First-principles data

At the HSE06 level, trigonal Al2WO6 (P-31m, No. 162) (at 7.5 gigapascals) shows a theoretical minimum vertical band gap of 4.368 eV.
At the r²SCAN level, tetragonal ordered In0.4Al0.6P0.2As0.8 (I-4m2, No. 119) (at 8 gigapascals) shows a theoretical minimum vertical band gap of 1.544 eV.
According to LDA (VWN), rhombohedral ordered In0.25Ga0.25Al0.5N (R-3m, No. 166) (+2% (0001) biaxial strain, out-of-plane dimension fixed) has a theoretical minimum vertical band gap of 1.966 eV.
According to HSE06, SnCl2 (C2/m) has a theoretical minimum vertical band gap of 3.208 eV. Experiment gives SnCl2 (Pnma) a band gap of 3.9 eV (300 K, diffuse reflectance).
At the r2SCAN+D3(BJ)-ATM level, monoclinic ScVO4 (P2/c, No. 13) shows a theoretical minimum vertical band gap of 2.380 eV. In experiments on ScVO4 (I41/amd), the optical gap is 3.49 eV (77 K, lowest band of the luminescence excitation spectrum).
According to PBEsol0, tetragonal Cu2MgCl4 (P-42m, No. 111) has a theoretical minimum vertical band gap of 4.083 eV.
At the MN15 level, rhombohedral CaBi2HfO6 (R3, No. 146) shows a theoretical minimum vertical band gap of 6.074 eV.
At the DD-r2SCANH level, rhombohedral ordered In0.6Al0.4As (R3m, No. 160) (at the lattice parameters of In3Al2P5) shows a theoretical minimum vertical band gap of 1.791 eV.